Calculated properties

| compound | space group | system | method | remark | result | experiment |
|---|---|---|---|---|---|---|
| γ-GaSe | R3m | - | GW (G0W0 from r2SCAN) | - | computed smallest direct gap 2.289 eV | band gap 2.1 eV (Photoluminescence) |
| LuTeF | R-3m | - | DSH | - | computed smallest direct gap 2.015 eV | - |
| KLiO | Cmce | strained +0.75% in shear between [100] and [010] | GW (G0W0 from PBEsol) | - | computed smallest direct gap 4.602 eV | - |
| Zr5TaAl3C3 | Cm | - | r²SCAN | - | density of states within about 0.4 eV of the Fermi level 0.406 states/eV per atom; highest zone-centre vibration of the computed cell 630.0 cm⁻¹; energy of mixing from Zr2AlC and Ta2AlC in the R3m structure -10.50 meV/atom | - |
| Ge3O4 | P2_1/c | +0.75% strain applied along the [001] axis | rVV10 | without LO-TO splitting | top optical phonon 711 cm⁻¹ | - |
| Na5CuO4 | C2/m | - | r2SCAN-L | - | volume 14 Å³ per atom | - |
| CoNiZn2 | P4/mmm | - | r2SCAN+rVV10 | - | energy of formation -0.1 eV per atom | - |
| CdSiP2 | I-42d | +1.5% strain applied along the [100] axis | r²SCAN | - | volume 21 Å³ per atom | - |